{"formula": "tetragonal SrPt2Cd4", "sg": "P4_2/mnm", "xc": "r2SCAN meta-GGA", "lattice constant a [Å]": 8.266, "lattice constant c [Å]": 4.484, "lab value": "a = 8.235, c = 4.482 Å (293 K, diffraction)"}
{"formula": "trigonal TaMn3", "sg": "P3m1", "xc": "DFT (PBEsol)", "remark": "not the ground state; doubtful", "lattice constant a [Å]": 4.695, "lattice constant c [Å]": 7.732}
{"formula": "ferroelectric LiNbO3", "sg": "R3c", "case": "Ga substituting for Li, 1 in 8", "xc": "r2SCAN meta-GGA", "lattice constant a [Å]": 5.143, "lattice constant c [Å]": 13.94, "mean distance from the doped site to its 6 nearest neighbours [Å]": 2.015, "change in volume per atom [%]": 0.621}
{"formula": "B2 MnPd", "case": "Ag_{Mn}, 12.5% Ag-doped", "xc": "r2SCAN meta-GGA", "remark": "not the ground state", "lattice constant a [Å]": 3.118, "mean distance from the doped site to its 8 nearest neighbours [Å]": 2.747, "change in volume per atom [%]": 0.818}
{"formula": "tellurobismuthite (bismuth telluride)", "case": "Se_{Bi}, site fraction 1/14", "xc": "r2SCAN+rVV10", "lattice constant a [Å]": 4.391, "lattice constant c [Å]": 31.33, "mean distance from the doped site to its 6 nearest neighbours [Å]": 3.316, "change in volume per atom [%]": -1.034}
{"formula": "orthorhombic ordered In0.25Ga0.25Al0.5P", "sg": "P222_1", "xc": "r2SCAN meta-GGA", "lattice constant a [Å]": 5.592, "lattice constant b [Å]": 11.12, "lattice constant c [Å]": 5.576}
{"formula": "CrRh2", "case": "thin film exposing the (10-10) face, with a thickness of about 12 Å", "xc": "DFT (PBEsol)", "lattice constant a [Å]": 2.664, "lattice constant b [Å]": 7.067, "mean distance to the nearest neighbour [Å]": 2.492, "height between the outermost atoms [Å]": 10.38}
{"formula": "monoclinic Mg3Cd2Zn2O7", "sg": "Cm", "case": "Ni_{Zn} (site 1 of 2), site fraction 1/6", "xc": "r2SCAN meta-GGA", "lattice constant a [Å]": 10.95, "lattice constant b [Å]": 3.296, "lattice constant c [Å]": 10.08, "mean distance from the doped site to its 4 nearest neighbours [Å]": 1.971, "change in volume per atom [%]": -0.115}
{"formula": "CsCl-type YAl", "xc": "r2SCAN meta-GGA", "lattice constant a [Å]": 3.602, "density [g/cm³]": 4.118, "mean distance to the nearest neighbour [Å]": 3.119, "shortest distance between two atoms [Å]": 3.119, "lab value": "a = 3.754 Å (CsCl type, 298 K); YAl (Cmcm): density 3.921 g/cm³ (X-ray density)"}
{"formula": "Ca2MgS3", "sg": "P-3m1", "xc": "r2SCAN meta-GGA", "lattice constant a [Å]": 3.913, "lattice constant c [Å]": 9.588}
{"formula": "trigonal Ba3Sc2WO9", "sg": "P-3m1", "xc": "r2SCAN meta-GGA", "lattice constant a [Å]": 5.823, "lattice constant c [Å]": 7.148}
{"formula": "rhombohedral SrNiCu2", "sg": "R3m", "xc": "r2SCAN meta-GGA", "lattice constant a [Å]": 4.131, "lattice constant c [Å]": 15.47}
{"formula": "ThOPo", "sg": "P4/nmm", "xc": "r2SCAN+D3(BJ)", "lattice constant a [Å]": 4.064, "lattice constant c [Å]": 9.070, "density [g/cm³]": 10.13, "mean distance to the nearest neighbour [Å]": 2.726, "mean spacing of the layers [Å]": 9.070}
{"formula": "tetragonal BPSe4", "sg": "I-4", "xc": "r2SCAN meta-GGA", "lattice constant a [Å]": 5.706, "lattice constant c [Å]": 8.537, "density [g/cm³]": 4.274, "mean distance to the nearest neighbour [Å]": 2.093, "shortest distance between two atoms [Å]": 2.064}
{"formula": "Al4GaB7P12", "sg": "P3m1", "case": "middle pair", "xc": "HSE06 hybrid DFT", "lattice constant a [Å]": 6.890, "lattice constant c [Å]": 17.55, "shortest distance between the two Ga atoms [Å]": 4.902}
{"formula": "orthorhombic GdSeO3Cl", "sg": "Pnma", "case": "F_{O} (2-fold site), site fraction 1/12", "xc": "DFT (PBEsol)", "lattice constant a [Å]": 7.245, "lattice constant b [Å]": 7.032, "lattice constant c [Å]": 8.956, "mean distance from the doped site to its nearest neighbour [Å]": 2.086, "change in volume per atom [%]": 1.574}
{"formula": "Pd5Ag", "sg": "P4/mmm", "xc": "r2SCAN meta-GGA", "lattice constant a [Å]": 2.768, "lattice constant c [Å]": 11.97, "density [g/cm³]": 11.59, "mean distance to the nearest neighbour [Å]": 2.765, "mean distance from Ag to its 12 nearest neighbours [Å]": 2.822}
{"formula": "tetragonal LaSb2O4Cl", "sg": "P4/mmm", "xc": "HSE06 hybrid DFT", "lattice constant a [Å]": 3.842, "lattice constant c [Å]": 8.969, "density [g/cm³]": 6.043, "mean distance to the nearest neighbour [Å]": 2.352, "mean distance from Cl to its 20 nearest neighbours [Å]": 3.505}
{"formula": "monoclinic TiMo2S6", "sg": "Cm", "case": "Sb_{Mo} (site 2 of 2), site fraction 1/6", "xc": "r2SCAN+D3(BJ)", "lattice constant a [Å]": 12.21, "lattice constant b [Å]": 3.256, "lattice constant c [Å]": 9.702, "mean distance from the doped site to its 6 nearest neighbours [Å]": 2.555, "change in volume per atom [%]": 3.311}
{"formula": "MgCo6P4", "sg": "P-6m2", "case": "S substituting for P (9-fold site), 1 in 12", "xc": "r2SCAN meta-GGA", "lattice constant a [Å]": 6.495, "lattice constant c [Å]": 3.346, "mean distance from the doped site to its 9 nearest neighbours [Å]": 2.248, "change in volume per atom [%]": 0.043}
{"formula": "orthorhombic CuSbTe", "sg": "Pnma", "xc": "DFT (PBEsol)", "lattice constant a [Å]": 12.81, "lattice constant b [Å]": 4.315, "lattice constant c [Å]": 6.009, "density [g/cm³]": 6.254, "mean distance to the nearest neighbour [Å]": 2.532, "shortest distance between two atoms [Å]": 2.532}
{"formula": "Ba3Ga2Si4", "sg": "C2/m", "xc": "r2SCAN meta-GGA", "lattice constant a [Å]": 12.58, "lattice constant b [Å]": 4.208, "lattice constant c [Å]": 8.865}
{"formula": "RuRhCoAl3", "sg": "P4mm", "case": "Ga substituting for Al (next to 4 Rh and 4 Ru), 1 in 12", "xc": "r2SCAN meta-GGA", "lattice constant a [Å]": 2.940, "lattice constant c [Å]": 8.775, "mean distance from the doped site to its 8 nearest neighbours [Å]": 2.573, "change in volume per atom [%]": 0.168}
{"formula": "tetragonal MoNiAu2", "sg": "P4mm", "case": "Cu_{Au} (next to 8 Au and 4 Mo), site fraction 1/16", "xc": "r2SCAN meta-GGA", "remark": "doubtful: the cells may differ in a second way, such as a distortion that only some of them made, so their differences needn't come from the stated change", "lattice constant a [Å]": 2.759, "lattice constant c [Å]": 7.898, "mean distance from the doped site to its 12 nearest neighbours [Å]": 2.812, "change in volume per atom [%]": -0.805}